crystal & space group & system & functional & remark & highest zone-center phonon [cm-1] & lab value \\
\hline
IrNi$_3$Si$_8$ & P4/mmm, No. 123 & - & MACE-MPA-0 (machine-learned potential) & without LO-TO splitting & 338 & - \\
ordered Zn$_{0.5}$Hg$_{0.5}$Se$_{0.5}$Te$_{0.5}$ & Pmm2, No. 25 & (100) in-plane biaxial strain of +1% & SevenNet-0 (machine-learned potential) & without LO-TO splitting & 157 & - \\
TaRe & Cmmm, No. 65 & uniaxially strained by +0.5% along [010] & DFT (LDA) & without LO-TO splitting & 211 & - \\
2H-SiC & P63mc & -0.75% biaxial strain in the (0001) plane & CHGNet 0.3.0 (machine-learned potential) & without LO-TO splitting & 633 & unstrained SiC (3-layer polytype, F-43m): highest zone-centre phonon 795 cm⁻¹ (Raman) \\
SnSi2Ge3 & I-4m2 & - & DFT (r2SCAN) & without LO-TO splitting & 392 & - \\
ordered Sc$_{0.5}$In$_{0.5}$N & P4/mmm, No. 123 & uniaxially strained by +2% along [001] & DFT (PBE) & without LO-TO splitting & 472 & - \\
ordered In$_{0.5}$Al$_{0.5}$N & P3m1, No. 156 & - & PBE+D3(BJ) & without LO-TO splitting & 712 & - \\
Cs$_2$Ag$_2$TiTe$_4$ & P4$_2$/mcm, No. 132 & - & DFT (PBEsol) & without LO-TO splitting & 281 & - \\